DFT results

## Na2MgAlF7 (space group Imma), Cl substituting for F (next to 1 Al), 1 in 28
HSE06 results
substitution energy: 2.68 eV

## Hf4C3 (space group R-3m), (11-20) surface, 6.5 Å film
r2SCAN+SOC results
electron work function: 3.19 eV

## Pd<sub>2</sub>LaBaP<sub>2</sub> (space group P-3m1, No. 164)
TM results
electronic density of states near the Fermi level (within about 0.2 eV): 0.260 states/eV per atom

## Zn<sub>4</sub>Sc<sub>3</sub>Si<sub>2</sub>(10-10) (space group P-62m, No. 189), 22.2 Å film
SOGGA results
calculated VBM–CBM gap: 0.00 eV

## RbNaMg2Bi2 (space group P4mm), neutral Na vacancy, 24-atom cell, from the pure elements
mBEEF results
remark: doubtful: it includes the strain energy of another functional's geometry
defect formation energy: 1.15 eV

## HgCd<sub>2</sub>Te<sub>3</sub> (space group C2, No. 5), substitutional vanadium impurity at the Cd site, 12.5% V
r2SCAN results
net spin magnetic moment per cell: 3.002 μB
maximum site-projected spin moment: 2.558 μB

## Cu<sub>3</sub>NiPt<sub>2</sub> (space group C2/m, No. 12)
PET-OMat-S (machine-learned potential) results
lowest zone-center optical phonon frequency (negative if imaginary): 83.02 cm⁻¹

## Rh<sub>4</sub>FeMg<sub>2</sub>Ge (space group P4/mmm, No. 123), neutral Fe-on-Mg antisite (site 2 of 2), 32-atom cell
PBEsol results
electronic density of states near the Fermi level (within about 0.4 eV): 0.499 states/eV per atom
spin polarization ratio near the Fermi energy: -47.88 %
net spin magnetic moment per cell: 22.47 μB
maximum site-projected spin moment: 3.314 μB

## Zn<sub>3</sub>Ni<sub>2</sub>Rh(101) (space group P4/mmm, No. 123), 8.3 Å film
PBEsol results
electron work function: 4.48 eV

## W<sub>4</sub>V<sub>5</sub>Nb(110) (space group P4/mmm, No. 123), 8.6 Å film
r2SCAN results
γ<sub>surf</sub>: 2.92 J/m^2

## SrSnO3 (space group Imma), Rh substituting for Sn, 12.5% Rh
HSEsol results
remark: doubtful
calculated max. energy gap near E<sub>F</sub>: 1.723 eV
measured: undoped SrSnO3 (Pnma): band gap = 4.1 eV

## AlBa<sub>2</sub>(10-10) (space group P-62m, No. 189), 7.6 Å film
r2SCAN results
mean distance to the closest neighbouring atom: 3.256 Å
film thickness (nucleus to nucleus): 5.279 Å
minimum interatomic distance: 2.921 Å